First-principles data

B2 LaMg / DFT (LDA) / volume per atom: 28.7 A^3/atom; vs observed: volume = 31.05 Å³/atom (diffraction)
trigonal AlB₃N₄ (space group P3m1, no. 156), +1% biaxial strain in the (11-20) plane / GFN1-xTB (tight binding) / volume per atom: 7.4 A^3/atom